Simulation summary

r²SCAN run on IrRu3O8 [Cmmm, orthorhombic] finished: average DOS within approximately ±0.4 eV of the Fermi level = 0.489 states/eV per atom
GGA-PBE run on ordered Hf0.5Zr0.5O2 [P21/m, monoclinic], (010) plane strained biaxially by +2.4%, remaining dimensions unchanged finished: nearest-neighbor distance averaged over all atoms = 2.074 Å, shortest Hf–neighbor distance in the first coordination shell = 2.071 Å, largest Hf–ligand distance in the first coordination shell = 2.095 Å
GGA-PBE run on Ga8TaTi4Sc [C2/m, monoclinic], uniaxial strain ε = -3% along [001] finished: largest Ti–ligand distance in the first coordination shell = 2.767 Å, average Poisson strain = 0.850 %
TPSS run on gold monobromide, 2D sheet, uniaxial strain of +6% in the sheet plane, transverse to the shortest primitive vector finished: electron affinity χ = 3.25 eV
r²SCAN run on WReS4, sheet finished: average DOS within approximately ±0.2 eV of the Fermi level = 0.430 states/eV per atom
GGA-PBE run on CrHfCN [R3m, rhombohedral], at 5 GPa finished: average volume per atom = 10.4 Å^3/atom
GGA-PBEsol run on cubic argentous oxide, (001) plane strained biaxially by -1.5%, remaining dimensions unchanged (remark: without LO-TO splitting) finished: highest-frequency Γ mode without LO–TO splitting = 599 1/cm; vs expt.: unstrained Ag2O (Pn-3m): highest zone-centre phonon 540 cm⁻¹ (powder, 300 K, far-infrared absorption)
GGA-PBE run on Pb3Si [R3m, rhombohedral] finished: average volume per atom = 37.2 Å^3/atom
r²SCAN run on wurtzite gallium(III) arsenide (remark: without LO-TO splitting) finished: highest-frequency Γ mode without LO–TO splitting = 271 1/cm; vs expt.: GaAs (P63mc): highest zone-centre phonon 267 cm⁻¹ (nanostructure, Raman scattering at room temperature)
RPBE run on Ni2Pt2IrSi4 [P3m1, trigonal] finished: average DOS within approximately ±0.2 eV of the Fermi level = 0.433 states/eV per atom
GGA-PBEsol run on Mo6PbS8 [R-3] finished: unit-cell parameter a = 9.087 Å, lattice constant c = 11.45 Å, crystallographic density Dx = 6.325 g cm⁻³, nearest-neighbor distance averaged over all atoms = 2.421 Å, shortest Mo–neighbor distance in the first coordination shell = 2.373 Å, largest Mo–ligand distance in the first coordination shell = 2.751 Å; vs expt.: a = 9.198, c = 11.442 Å (diffraction), density 6.18 g/cm³ (Chevrel)
RPBE run on MnCoNiAl [P4mm] finished: magnetic moment = 1.15 μB/atom; vs expt.: MnCoNiAl (alloy, Pm-3m): saturation moment per atom 1.175 μB (5 K, magnetisation isotherm to 50 kOe)